HSE06 gives double perovskite Ba2MgTeO6 a calculated band gap of 4.0 eV.

r2SCAN predicts that Ti2W2C3 (C2/m) has a calculated band gap of 0.0 eV.

HSE06 predicts that LiInO2 (Pna21) has a calculated band gap of 3.2 eV. In the lab, LiInO2 (I41/amd) shows an optical gap of 4.0 eV (from a Tauc plot, at an unstated temperature, by diffuse reflectance, on a powder).

r2SCAN gives Co2Ni2As3Te2 (R3m) a calculated band gap of 0.0 eV.

r2SCAN predicts that LuCu2InO4 (R-3m) has a calculated band gap of 1.0 eV.

r2SCAN gives SrGa2O4 (P6_322) a calculated band gap of 3.3 eV. Experiment gives SrGa2O4 (phase not stated) an optical gap of 4.7 eV (optical absorption).

r2SCAN predicts that RbNa5Be8O11 (P-1) has a calculated band gap of 4.5 eV.

r²SCAN+rVV10 predicts that KAg2AcCl6 (P-1) has a calculated band gap of 3.0 eV.

r2SCAN gives Rh3ZnB (Pm-3m) a calculated band gap of 0.0 eV.

HSE06 gives AgCuI2 (P4/nmm) a calculated band gap of 2.3 eV.

HSE06 predicts that RhBr3 (C2/m) has a calculated band gap of 2.5 eV.

HSE06 predicts that KLi2TaTe4 (I-42m) has a calculated band gap of 1.5 eV.

r²SCAN+rVV10 gives CsErS2 (R-3m) (remark: 4f levels left out) a calculated band gap of 2.4 eV.

r2SCAN gives Mg15Os6As2H36 (Imm2) a calculated band gap of 2.8 eV.

HSE06 predicts that vacancy-ordered double perovskite Cs2ZrCl6 has a calculated band gap of 5.0 eV. Measurements on Cs2ZrCl6 (Fm-3m) find an optical gap of 4.77 eV (nanostructure, UV-visible absorption onset).

r2SCAN gives Gd5Ru2P5 (I4/mmm) a calculated band gap of 0.0 eV.